cubic Co-Ga compound Co7Ga in Fm-3m, No. 225 / MS-B86bl / density of states within about 0.2 eV of the Fermi level: 0.675 states/eV per atom / spin polarisation near the Fermi level: -43.35 % / largest spin moment on one atom: 1.626 μB
rhombohedral cesium rhodium sulfide CsRhS2 in R-3m, No. 166 / BLYP / mean electron effective mass: 0.42 m_e
tetragonal NaBTiO4 in I-4, No. 82 / HISS / computed band gap: 6.89 eV
trigonal In4Al2PSb5 in P3m1, No. 156 / PET-MAD-S 1.6 (machine-learned potential) / elastic constant C44: 18.93 GPa / Poisson's ratio (Hill average): 0.292 / Vickers hardness (empirical estimate): 3.495 GPa / longitudinal speed of sound in a polycrystal: 3.944 km/s / transverse speed of sound in a polycrystal: 2.136 km/s / elastic Debye temperature: 224.8 K
monoclinic Pb4SSe2Te in P2/m, No. 10, -0.8% isotropic strain within the (001) plane / HISS+SOC (remark: doubtful: the gap is so narrow that the bands may be crossed or inverted) / computed smallest direct gap: 0.137 eV
cubic Ag-Mg-Bi compound AgMgBi in F-43m, No. 216, under an applied pressure of 3 GPa / HSE03 (remark: without LO-TO splitting) / highest zone-center phonon frequency: 170 cm-1
hexagonal magnesium zirconium indium carbide MgZr4InC2 in P-6m2, No. 187 / r2SCAN / lattice constant a: 3.345 Å / lattice constant c: 15.51 Å / density: 5.834 g/cm³ / mean distance to the nearest neighbour: 2.538 Å
tetragonal Ir-In-Ga compound Ir2InGa in P4/mmm, No. 123 / PBEsol / density of states within about 0.2 eV of the Fermi level: 0.331 states/eV per atom / mean Fermi velocity: 7.253 10⁵ m/s / shear modulus (Hill average): 79.16 GPa / Young's modulus (Hill average): 211.9 GPa / elastic constant C11: 357.1 GPa / elastic constant C12: 120.6 GPa
LiC2O2 in C2/m / PBEsol / volume: 11.1 Å³/atom
tetragonal strontium indium selenide SrIn2Se4 in I422, No. 97 / BEEF-vdW / mean electron effective mass: 0.22 m_e
trigonal rhenium nickel palladium selenide ReNiPdSe6 in P312, No. 149 / LDA (remark: doubtful: it includes the strain energy of another functional's geometry) / formation energy: -0.12 eV/atom
hexagonal SiGe in P6_3mc, No. 186, +1% isotropic strain within the (10-10) plane / r2SCAN / lowest optical phonon at the zone centre (negative if imaginary): 68.03 cm⁻¹
CaAgRhH6 in F-43m, +0.75% uniaxial strain along [001] / r2SCAN / computed band gap: 2.56 eV
trigonal barium magnesium phosphide BaMg2P2 in P-3m1, No. 164 / r2SCAN / lattice constant a: 4.362 Å / lattice constant c: 7.601 Å / density: 3.287 g/cm³ / mean distance to the nearest neighbour: 2.752 Å; vs measured: a = 4.367 Å (powder, Guinier X-ray diffraction)
CaZn2WO6 in R3 / MACE-MPA-0+D3(BJ) (machine-learned potential) / shear modulus (Hill average): 57.79 GPa / Young's modulus (Hill average): 151.8 GPa / elastic constant C11: 236.2 GPa / elastic constant C12: 110.7 GPa / elastic constant C13: 86.35 GPa / elastic constant C33: 190.5 GPa
orthorhombic lead cadmium sulfide PbCdS2 in Amm2, No. 38 / r2SCAN+rVV10 / lowest optical phonon at the zone centre (negative if imaginary): -28.13 cm⁻¹
rhombohedral magnesium aluminum gallium oxide Mg2AlGa3O8 in R-3m, No. 166 / r2SCAN+D4 / computed smallest direct gap: 4.344 eV
tetragonal cobalt nickel gallium germanide CoNi3Ga4Ge4 in I-42m, No. 121, uniaxial [110] strain of -2.4% / PET-OMat-S (machine-learned potential) / energy relative to the unstrained cell: 3.528 meV/atom / uniaxial stress, positive in tension: -3.151 GPa
SrGa2O4 in P21 / r2SCAN+D3(BJ) / volume: 14.3 Å³/atom; vs measured: SrGa2O4 (P21/c): volume = 14.42 Å³/atom (diffraction)
tetragonal Mo-Cu-Al compound Mo5CuAl2 in P-4m2, No. 115 / r2SCAN+SOC / density of states within about 0.2 eV of the Fermi level: 0.575 states/eV per atom
tetragonal W-Mo-Sn compound WMoSn in I4/mmm, No. 139, under an applied pressure of 3 GPa / OFR2 / computed band gap: 0.00 eV
tetragonal Zr-Co-Ni compound Zr8CoNi3 in P422, No. 89 / r2SCAN / formation energy: -0.28 eV/atom
tetragonal Pd4GeSi in P4/mmm, No. 123 / WC / density of states within about 0.2 eV of the Fermi level: 0.325 states/eV per atom
orthorhombic Sc3Sb2S in Immm, No. 71 / SOGGA11 / density of states within about 0.2 eV of the Fermi level: 0.382 states/eV per atom
YIn4N5 in I-4m2 / r2SCAN-L / formation energy: -0.38 eV/atom
TiMo3Se2Te6 in P3m1, +2% uniaxial strain along [1-100] / r2SCAN+rVV10 / mean transverse strain: -0.444 %
monoclinic sodium copper gold carbide Na3Cu2AuC6 in C2/m, No. 12 / r2SCAN+SOC / computed band gap: 1.04 eV
hexagonal cesium sodium yttrium selenide CsNaY2Se4 in P-6m2, No. 187 / PBEsol / bulk modulus: 40 GPa
orthorhombic chromium carbide CrC in Cmcm, No. 63, constrained to the CrB lattice / r2SCAN (remark: without LO-TO splitting) / highest zone-center phonon frequency: 573 cm-1
Fe7Pd in Im-3m / r2SCAN+SOC / density of states within about 0.2 eV of the Fermi level: 0.523 states/eV per atom / largest spin moment on one atom: 2.907 μB / largest orbital moment on one atom, in size: 0.049 μB
trigonal InAlBP3 in P3m1, No. 156, constrained to the InAlBAs3 lattice / HSE06 (remark: without LO-TO splitting) / highest zone-center phonon frequency: 666 cm-1
monoclinic Cd2Zn2STe2Se in Pm, No. 6 / PBEsol / lowest optical phonon at the zone centre (negative if imaginary): 28.68 cm⁻¹